Simulation summary

Ba3Br5Cl (space group C2/c) | r²SCAN+rVV10 | m_e*[010] 0.75 m_e | m_e* at 2° from c 0.76 m_e | electron mass in a direction 2° away from the perpendicular to the b–c plane 0.80 m_e
PdAu₄Sn (space group C2/m, no. 12) | r2SCAN | ΔE_f -0.10 eV per atom
BiSiF₇ (space group P2₁, no. 4) | r²SCAN shifted to the HSE06 gap | refractive index along the b axis at 589 nm 1.56 | refractive index at 589 nm for light polarized at 35° to a 1.56 | n (λ = 589 nm, E at 45° to c) 1.58
HfZr₂Ir₃ (space group Immm, no. 71) | r2SCAN | average partial charge on hafnium by Bader partitioning 1.78 e | average partial charge on zirconium by Bader partitioning 1.74 e | average partial charge on iridium by Bader partitioning -1.76 e
Nb3Mo (space group Fm-3m) | r2SCAN | number of electrons in occupied 4d states per Nb atom 4.2 | occupied Nb 4d band centre relative to E_F -1.79 eV | number of electrons in occupied 4d states per Mo atom 5.2 | occupied Mo 4d band centre relative to E_F -1.88 eV
Ag₂Sc₂NpSe₆ (space group C2/m, no. 12) | r²SCAN+rVV10 | net magnetic moment μ 0.00 μB per atom
Na₂InGaO₄ (space group P2/m, no. 10) | r2SCAN | principal component of the electric field gradient at the indium site 5.86 ×10²¹ V/m² | quadrupole asymmetry parameter for indium 0.63 | magnitude of the In quadrupole coupling constant 109 MHz | highest pure quadrupole resonance frequency of indium 17.6 MHz | principal component of the electric field gradient at the gallium site 2.80 ×10²¹ V/m² | quadrupole asymmetry parameter for gallium 0.56
HfRuSn (space group Pnma, no. 62) | r2SCAN | Ru–Sn nearest-neighbor distance 2.64 angstrom | Hf–Ru nearest-neighbor distance 2.69 angstrom
BaCu₉Sn₄ (space group I4/mcm, no. 140) | r2SCAN | number of electrons in occupied 5p states per Sn atom 3.4 | occupied Sn 5p band centre relative to E_F -3.48 eV
La₃CoWO₆S₃ (space group P6₃/m, no. 176) | r²SCAN with spin–orbit coupling | valence-band spin-splitting energy 0.00 meV | linear spin-splitting coefficient for holes 0.00 eV Å | conduction-band spin splitting Δ_c 0.00 meV | SOC-induced spin-splitting parameter α (conduction band) 0.00 eV Å
Ra₂LaRuO₆ (space group Fm3̄m, no. 225) | r2SCAN | average partial charge on radium by Bader partitioning 1.62 e | average partial charge on lanthanum by Bader partitioning 2.06 e | average partial charge on ruthenium by Bader partitioning 2.14 e | average partial charge on oxygen by Bader partitioning -1.24 e
KCuRhF₆ (space group Imma, no. 74) | r²SCAN+U | largest sphere-integrated spin magnetisation 0.80 μ_B | mean spin-splitting energy over the uppermost 1 eV of the occupied bands 0.011 eV | average spin splitting within 1 eV above the conduction band minimum 0.046 eV | altermagnetic stabilisation energy, min E_other − min E_AM 0.2 meV per magnetic atom
RuBiSb (space group P2₁/c, no. 14) | r2SCAN | rigidity modulus 74.5 GPa | tensile modulus 183 GPa | Poisson ratio 0.23 | ρ_calc 10.5 g/cm^3 | incompressibility K 112 GPa | universal elastic anisotropy (A_U) 0.61
AgHg₂InTe₄ (space group I4̄2m, no. 121) | r²SCAN+rVV10 | bulk modulus 44 GPa
SrY3Mg4 (space group P4/mmm) | r2SCAN | real permittivity ε′ at 633 nm -4.0 | imaginary part of the relative permittivity at 633 nm 14
Y3PtGa3Si2 (space group P-62m) | r2SCAN | unscreened intraband plasma energy 3.47 eV | minimum unscreened plasma energy over polarizations 3.16 eV | lowest-energy plasmon 14.98 eV | solar absorptance of an opaque sample 48 % | daylight transmission at 10 nm thickness 20 % | bandwidth of hyperbolic dispersion 0.00 eV
Mo₂Pt₉Cu (space group P4/mmm, no. 123) | r2SCAN | density of states at the Fermi energy including spin-orbit interaction 0.59 per eV per atom
RbNiUSe₃ (space group Cmcm, no. 63) | r²SCAN+rVV10 | nickel 3d density of states at the Fermi energy per eV per nickel atom 0.59 | uranium 6d density of states at the Fermi energy per eV per uranium atom 0.10 | uranium 5f density of states at the Fermi energy per eV per uranium atom 1.03 | selenium 4p density of states at the Fermi energy per eV per selenium atom 0.075
CsGdMo2O8 (space group P2/c) | r2SCAN | bulk modulus 38 GPa
VMoPt₆ (space group C2/m, no. 12) | r2SCAN | largest sphere-integrated spin magnetisation 1.63 μ_B
LaCuTe₂ (space group P2₁/c, no. 14) | r²SCAN with spin–orbit coupling | bandgap (r2SCAN, SOC included) 0.00 eV
Pr₂OCl₃ (space group C2/m, no. 12) | r²SCAN+rVV10 | average volume per atom 24.5 Å³/atom
perovskite ScCrO₃ | r²SCAN+U | largest sphere-integrated spin magnetisation 2.36 μ_B | mean spin-splitting energy over the uppermost 1 eV of the occupied bands 0.022 eV | average spin splitting within 1 eV above the conduction band minimum 0.046 eV | altermagnetic stabilisation energy, min E_other − min E_AM 1.7 meV per magnetic atom [lab value: ordered moment = 2.7 μB (for Cr, 1.5 K, neutron powder diffraction)]
CsNaZnH4 (space group P21/m) | r2SCAN | electron mass in a direction 17° away from the perpendicular to the b–c plane 0.39 m_e | m_e*[010] 1.3 m_e | m_e* at 17° from c 1.4 m_e